DFT results

r2SCAN+rVV10 run on Mg2Cd3Se2Te3 (100) (#44), 4.5 Å film finished: theoretical bandgap energy = 2.32 eV
HSE06 run on MgYPd4Sn2 (R-3m), (11-20) surface, 9.2 Å film finished: theoretical bandgap energy = 0.00 eV
HSE06 run on yttrium hafnium nitride (Y2HfN3) (#139), (001) face, 14.1 Å film finished: theoretical bandgap energy = 0.00 eV
HSE06 run on potassium mercury thallium telluride (KHgTlTe) (#216), (110) face, 11.3 Å film (remark: doubtful: the cells may differ in a second way, such as a distortion that only some of them made, so their differences needn't come from the stated change) finished: theoretical bandgap energy = 1.67 eV
HSE06 run on InGa3N2Sb2 (010) (#8), 7.6 Å film finished: theoretical bandgap energy = 1.36 eV
RS-DDH run on Na2ScSbS4 (#10) finished: theoretical bandgap energy = 2.16 eV
PBEsol run on NaCoF3 (Cmcm), (110) surface, 8.5 Å film (remark: doubtful: the cell isn't fully relaxed) finished: theoretical bandgap energy = 0.20 eV
HSE06 run on Sr4SbBr5 (100) (#12), 9.2 Å film finished: theoretical bandgap energy = 2.33 eV
r2SCAN run on Ta4SnC2P, (11-20) film, about 8 Å thick (on the ordered crystal's own axes), with Ge for the outermost Sn finished: theoretical bandgap energy = 0.00 eV
HSE06 run on yttrium bismuth molybdenum nitride (Y3BiMo4N12) (#5) finished: theoretical bandgap energy = 2.22 eV
MGGAC run on intermetallic Mo2Mn2CrFe (#12) finished: theoretical bandgap energy = 0.00 eV
r2SCAN run on Cu4Zn2SiGeS8 (#38) finished: theoretical bandgap energy = 1.01 eV
HSEsol run on gallium monoarsenide (GaAs) (#136) finished: theoretical bandgap energy = 1.24 eV; vs measured: GaAs (phase not stated): band gap = 1.42 eV (crystalline material)
PBEsol run on cesium mercury bismuth fluoride (CsHgBiF6) (#149), (11-20) face, 9.4 Å film finished: theoretical bandgap energy = 2.91 eV
HSE06 run on InGa2BNP3 (#1) finished: theoretical bandgap energy = 1.17 eV
HSE06 run on intermetallic Nb4V2Mo3 (10-10) (#164), 3.9 Å film finished: theoretical bandgap energy = 0.00 eV
HSE12 run on Al5NP3As (Imm2), (010) surface, 3.8 Å film finished: theoretical bandgap energy = 2.55 eV
HSE06 run on Ca2GeS4 (001) (#70), 3.8 Å film finished: theoretical bandgap energy = 3.49 eV
HSE06 run on cesium indium bismuth iodide (Cs2InBiI6) (#148), (10-10) face, 7.7 Å film finished: theoretical bandgap energy = 2.21 eV
r2SCAN+D3(BJ) run on Bi2SSeTe (#11) finished: theoretical bandgap energy = 0.62 eV
PBEsol run on Ti4Ru5Al (P4/mmm), (101) surface, 6.0 Å film finished: theoretical bandgap energy = 0.00 eV
HSE06 run on Na2TlPS4 (100) (#121), 10.6 Å film finished: theoretical bandgap energy = 3.32 eV
HSE06 run on calcium copper fluoride (Ca2CuF8) (#12) finished: theoretical bandgap energy = 1.17 eV
r2SCAN+rVV10 run on intermetallic ZrTiCu (100) (#129), 7.6 Å film finished: theoretical bandgap energy = 0.00 eV
r2SCAN run on CsHO (100) (#62), 6.6 Å film finished: theoretical bandgap energy = 3.28 eV
PBEsol+DMFT run on dysprosium iron silicide (DyFe4Si2) (#136), (100) face, 7.0 Å film (remark: 4f levels left out) finished: theoretical bandgap energy = 0.00 eV
r2SCAN run on intermetallic La2IrPd (110) (#123), 5.0 Å film finished: theoretical bandgap energy = 0.00 eV
HSE06 run on CoSn2 (I4/mcm), (100) surface, 9.4 Å film finished: theoretical bandgap energy = 0.00 eV
HSE06 run on Rb2TeAt6 (#87) finished: theoretical bandgap energy = 1.63 eV
HSE06 run on Zr2TiN (Immm), (010) surface, 4.1 Å film finished: theoretical bandgap energy = 0.00 eV
r2SCAN+D3(BJ) run on OsHCl6 (#12) finished: theoretical bandgap energy = 0.61 eV
MS-PBEl run on scandium orthoniobate (ScNbO4) (#65) finished: theoretical bandgap energy = 2.42 eV; vs measured: ScNbO4 (monoclinic wolframite-type, P2/c): band gap = 4.8 eV (powder, UV-vis diffuse reflectance)